Calculated properties

LDA predicts that gallium(III) sulfide (Ga2S3) (No. 9) (at the lattice parameters of Ga2Se3) (remark: doubtful) has a hole eff. mass (directional harmonic avg.) of 0.785 m_0. SevenNet-0 (machine-learned potential) predicts that Hf3SiO8 (No. 71) (-1.6% strain applied along the [010] axis) has a strain energy per atom of 3.651 meV/atom and a uniaxial normal stress (compression negative) of -6.478 GPa. Experimentally, GaP (F-43m) has a highest zone-centre phonon of 367.3 cm⁻¹ (zinc blende, 300 K, Raman scattering). GFN1-xTB (tight binding) gives gallium phosphide (GaP) (remark: without LO-TO splitting) a highest Γ-point phonon frequency of 301 cm⁻¹. vdW-DF-cx predicts that Sr2CaZr2O7 (No. 107) (remark: doubtful: it includes the strain energy of another functional's geometry) has a formation energy from the elements of -3.5 eV/atom. PBE gives Na2SeO (P-6m2) an average volume per atom of 20 A^3/atom. PBE+D3(BJ) predicts that 1T-RhTe2 (P-3m1) has a lowest ω_opt(Γ) (< 0 if imaginary) of 116.3 cm⁻¹. r2SCAN predicts that ordered Ge0.25Si0.75O2 (No. 71) has a hole eff. mass (directional harmonic avg.) of 1.265 m_0. PBE+D3(BJ) predicts that ordered W0.5Mo0.5Se2 (No. 187) has a lattice parameter a of 3.277 angstrom, a lattice parameter c of 12.75 angstrom, a mass density of 8.342 g/cm3 and a mean NN distance of 2.530 angstrom. MACE-MPA-0 (machine-learned potential) predicts that PZT 50/50 (Pb2ZrTiO6) (No. 87) ((001) in-plane biaxial strain of +1.2%) has an average volume per atom of 14 A^3/atom. MACE-MPA-0 (machine-learned potential) predicts that PtPd3Ge2Si2 (No. 38) has a K0 of 135 GPa. PBEsol gives PbTi2SnO6 (No. 225) a hole eff. mass (directional harmonic avg.) of 0.375 m_0, a shear modulus (VRH average) of 95.73 GPa, an E_VRH of 246.0 GPa, an elastic stiffness coefficient c11 of 319.4 GPa and an elastic stiffness coefficient c12 of 126.2 GPa. PBE+rVV10L gives ordered Sn0.1Si0.4Ge0.5 (No. 8) (+2.4% uniaxial deformation along [001], cell otherwise fixed) (remark: doubtful: the gap is so narrow that the bands may be inverted) an electron effective mass m* of 0.13 m_0. r2SCAN gives Li7Au2N3 (R-3m) an average volume per atom of 12 A^3/atom. LDA gives Ba6ZrSnO2 (No. 123) (+3% strain applied along the [001] axis) a lattice parameter a of 5.303 angstrom, a lattice parameter c of 11.13 angstrom, a mass density of 5.657 g/cm3, a mean NN distance of 2.897 angstrom, a shortest bond length from Ba to its first coordination sphere of 2.652 angstrom and a largest Ba–ligand distance in the first coordination shell of 2.882 angstrom. PBE predicts that TaZrN2 (P-6) has an average volume per atom of 12 A^3/atom. r2SCAN predicts that TaMo (No. 141) has an electronic DOS in a window of about ±0.4 eV centered on the Fermi energy of 0.803 states/eV per atom and a ΔE vs. Cmmm order of 9.025 meV/atom.